Calculated properties

[MACE-MPA-0 (machine-learned potential)] HfTi₃Si₄ (hafnium titanium silicide) in P2₁/m, #11, P21/m order with 30% unlike pairs: cell volume per atom = 15.4 A^3/atom
[PBEsol] Ni₃Cd₃Te₄ (nickel cadmium telluride) in Pm, #6, -2.4% biaxial strain in the (010) plane: cell volume per atom = 21.5 A^3/atom
[PET-OMat-S (machine-learned potential)] Ru₃NiSi₄ (ruthenium nickel silicide) in Pm, #6: cell volume per atom = 13.3 A^3/atom
[PET-OMat-S (machine-learned potential)] A15 V3Au in Pm-3n: cell volume per atom = 14.5 A^3/atom [observed: V3Au (Pm-3m): volume = 15.57 Å³/atom (diffraction)]
[PBE] zirconium(IV) oxide (ZrO₂) in P4₂/nmc, #137, +2% uniaxial strain along [110]: calculated band gap = 3.86 eV [observed: unstrained ZrO2 (tetragonal, P42/nmc): band gap = 5.8 eV]
[PET-OMat-S (machine-learned potential)] intermetallic CoAg₂Ni in Pmm2, #25, at 12 GPa: cell volume per atom = 13.3 A^3/atom
[AM05] LaFe3O6 in P3m1 (remark: not the ground state): density of states N(E) averaged over approximately EF ± 0.2 eV = 0.411 states/eV per atom, DOS spin polarization near EF = 9.41 %, highest spin moment of any atom = 3.598 μ_B
[PBE+D3(BJ)] BiSbTe₃ in Cm, #8, Cm order with 41% unlike pairs: cell volume per atom = 32.5 A^3/atom
[PET-OMAD-S (machine-learned potential)] Cu2ZrP2 in P-3m1, -1.2% uniaxial strain along [0001]: strain energy = 1.238 meV/atom, applied uniaxial stress (σ > 0 for tension) = -2.220 GPa
[WC] TiSSe, sheet: in-plane ⟨Y2D⟩ = 70.40 N/m
[PBEsol] InAl₅N₆ (indium aluminum nitride) in P3m1, #156, at 5 GPa: ΔV/V = -2.511 %
[PBEsol] IrNi₇Si₈ (iridium nickel silicide) in Cm, #8, +1% biaxial strain in the (001) plane: density of states N(E) averaged over approximately EF ± 0.4 eV = 0.264 states/eV per atom, strain energy = 2.327 meV/atom, average in-plane stress (tensile positive) = 3.051 GPa